1. h-BN: DFT-PBE calculated band gap E_g 3.50 eV; vs experiment: band gap = 5.9 eV (hexagonal)
2. MgHf₂Nb [Pmm2]: r2SCAN+rVV10 D(E) averaged from about 0.4 eV below to about 0.4 eV above E_F 0.930 states/eV per atom
3. MoVS₂Se₂ [P3m1], (0001)-plane biaxial strain: +3%: PBE+D3(BJ) relative change in the (0001) interplanar spacing -1.269 %
4. SnMoO5 [P21/m]: DFT (LDA) (remark: doubtful) hole effective mass (harmonic mean over directions) 3.155 m0
5. NbSSe [P-3m1], P-3m1 order with 15% unlike pairs: DFT-PBE (remark: doubtful: it includes the strain energy of another functional's geometry) enthalpy of formation -0.97 eV/atom
6. Li₂HfWSe₆ [R3]: HSE06@PBE calculated minimum direct energy gap 0.968 eV
7. Hf₄CN₃ [Cmmm], ε_[100] = -1.5%, uniaxial: PET-MAD-S 1.6 (machine-learned potential) ΔE vs. the undeformed cell 2.921 meV per atom, uniaxial stress σ (positive in tension) -5.160 GPa
8. Mg₃Au [P6₃/mmc], +1.6% (0001) biaxial strain, out-of-plane dimension fixed: SevenNet-l3i5 (machine-learned potential) ΔE vs. the undeformed cell 4.422 meV per atom, mean in-plane stress σ_∥ (positive = tensile) 2.058 GPa
9. zinc-blende FeN [F-43m]: WC average volume per atom 9.1 Å³ per atom; vs experiment: volume = 9.99 Å³/atom (diffraction)
10. rock-salt ScN [Fm3̄m], ε_[110] = +2.4%, uniaxial: DFT-PBEsol min. optical phonon freq. at Γ (imag. as negative) 263.2 cm-1
11. orthorhombic tridymite (SiO₂) [C222₁], +1% strain along the [100] axis, no transverse cell relaxation: DFT-PBEsol average electron effective mass 0.55 m0; vs experiment: SiO2 (amorphous): electron mass = 0.5 m_e (film, tunnelling effective mass, thermally grown thin oxide, Fowler-Nordheim tunnelling)
12. TiPdGe [P4/nmm], using the MoPdGe cell parameters: DFT (LDA) D(E) averaged from about 0.2 eV below to about 0.2 eV above E_F 0.819 states/eV per atom
13. TaTiSi₂ [Pmc2₁]: rev-vdW-DF2 (remark: doubtful: it includes the strain energy of another functional's geometry) enthalpy of formation -0.59 eV/atom
14. ordered ZrS₀.₅Se₁.₅ [P3̄m1]: PBE+D3(BJ) (remark: doubtful: the gap is so narrow that the bands may be crossed or inverted) calculated band gap E_g 0.12 eV
15. HfRuN₂ [P3m1]: DFT (LDA) (remark: doubtful: the cells may differ in a second way, such as a distortion that only some of them made, so their differences needn't come from the stated change) D(E) averaged from about 0.2 eV below to about 0.2 eV above E_F 0.259 states/eV per atom
16. NaHgP [P6₃mc]: DFT-r2SCAN min. optical phonon freq. at Γ (imag. as negative) 21.01 cm-1